Crystal; Space group; System; measured; Method; Remark; Result
Cs2WClBr5; I4mm; neutral W antisite on the Br site (site 1 of 2), cell size N_atoms = 36; -; optPBE-vdW; -; density of states N(E) averaged over approximately E_F ± 0.4 eV 0.725 states/eV per atom
(110)-oriented Fe3Pd5 surface; P4/mmm; 3.8 Å thick film; -; GGA-PBEsol; -; vacuum work function 4.88 eV
CsPbBr3; R-3c; Ga substituting for Pb, 1 in 6; -; GGA-PBEsol; -; energy of substitution 0.99 eV
Fe2Co3Ge; P-3m1; neutral Ge monovacancy, cell size N_atoms = 36; -; PBEsol+DMFT; -; "largest paramagnetic-state d-shell local moment at long times 2.574 μ_B; largest instantaneous d-shell magnetic moment 2.781 μ_B"
(001)-oriented B-tantalum pentoxide surface; -; 10.7 Å thick film; -; GGA-PBEsol; -; surface energy γ 1.67 J/m^2
sudovikovite (platinum diselenide); -; Sb replacing Pt, substituted fraction x = 1/9; -; r²SCAN; -; density of states N(E) averaged over approximately E_F ± 0.4 eV 0.253 states/eV per atom
Ta6MnAl6; R-3m; W substituting for Ta (14-fold site), 1 in 24; -; PET-OMat-S (machine-learned potential); not the ground state; energy of substitution 0.33 eV
TiAl3-type TaPd3; -; Al replacing Ta, substituted fraction x = 1/9; -; GGA-PBEsol; -; density of states N(E) averaged over approximately E_F ± 0.4 eV 0.398 states/eV per atom
(001)-oriented CaNbO3 surface; Pnma; 8.2 Å thick film; -; HSE; -; density of states N(E) averaged over approximately E_F ± 0.2 eV 0.287 states/eV per atom
(11-20)-oriented Mg4Ag3Ge surface; R-3m; 7.0 Å thick film; -; GGA-PBEsol; -; vacuum work function 3.96 eV
tetradymite-type Sb2SeTe2; -; Si replacing Sb, substituted fraction x = 1/14; -; rVV10; -; computed E_gap (HOMO-LUMO) 0.000 eV
(010)-oriented CdSiN2 surface; Pna21; 6.7 Å thick film; -; r²SCAN+SOC; -; VBM depth below vacuum 5.72 eV
Bi3Sb3Se4S2Te3; P1; -; -; r²SCAN; -; harmonic mean of the directional hole effective masses 0.862 m_0
aluminum (Al); I4/mmm; Mg on a lattice site, substituted fraction x = 1/36; -; r²SCAN+SOC; -; density of states N(E) averaged over approximately E_F ± 0.4 eV 0.350 states/eV per atom
aluminum chloride (AlCl3); R-3; -; AlCl3 (D015, C2/m): density 2.44 g/cm³; r²SCAN+D3(BJ); -; "density 2.529 g/cc; mean nearest-neighbour distance 2.317 Å; a-axis length 5.907 Å; cell length c 17.38 Å; Al–neighbour distance averaged over the 6 closest atoms 2.317 Å"
(110)-oriented ordered InAs0.5Sb0.5 surface; Pmc21; 15.4 Å thick film; InAs0.5Sb0.5 (alloy, zinc blende, F-43m): band gap 0.11 eV (film, 5 K, magneto-infrared transmission); HSEsol; -; computed energy band gap 0.86 eV